DFT results

| Compound | Symmetry | Case | Functional | Remark | Static dielectric constant | lab value |
|---|---|---|---|---|---|---|
| tetragonal CsRbBr2F2 | I4mm | at 2 GPa | DFT (r2SCAN) | - | 7.3 | - |
| monoclinic SiO2 | P21 | - | DFT (r2SCAN) | - | 3.9 | SiO2 (amorphous): static permittivity 3.78 (298 K) |
| tetragonal AgInSnS4 | I-4 | - | DFT-PBEsol | doubtful | 10.7 | - |
| InAlO3 | R3c | - | DFT-PBEsol | - | 13.3 | - |
| tetragonal Sr5S4Te | I4/m | - | DFT (r2SCAN) | - | 11.8 | - |
| MgAgAs-type TiPtGe | - | biaxially strained by -1.5% in the (110) plane | DFT (r2SCAN) | - | 22.0 | - |
| monoclinic Rb2Zn2OSe2 | C2/m | ε_[100] = -2%, uniaxial | DFT (r2SCAN) | - | 9.6 | - |
| tetragonal BaMgTiSe4 | P4/nbm | - | DFT (r2SCAN) | - | 7.5 | - |
| cubic BaSrAlNbO6 | F-43m | - | DFT-PBEsol | - | 26.9 | - |
| LuBrI2 | P21/m | on the lattice of LaBrI2 | DFT (r2SCAN) | - | 18.0 | - |
| ZrSiO4 | I41/amd | +4.5% biaxial strain in the (110) plane, other dimensions held | DFT-PBEsol | - | 18.4 | unstrained ZrSiO4 (zircon, I41/amd): static permittivity 12 (293 K) |
| tetragonal AlP | P42/mnm | biaxially strained by -3% in the (100) plane | DFT (LDA) | - | 10.7 | unstrained AlP (F-43m): static permittivity 9.8 (compilation) |
| trigonal CsLaS2O8 | P-3m1 | - | DFT-PBEsol | - | 7.9 | - |
| zinc-blende BP | F-43m | ε_[110] = -1%, uniaxial | DFT (r2SCAN) | - | 8.8 | unstrained BP (zincblende, F-43m): static permittivity 11 (300 K) |
| orthorhombic Cs2AuAs | Cmcm | at 4 GPa | DFT (r2SCAN) | doubtful | 11.1 | - |
| tetragonal FrTl2NbSe4 | I-42m | - | DFT-PBEsol | - | 14.8 | - |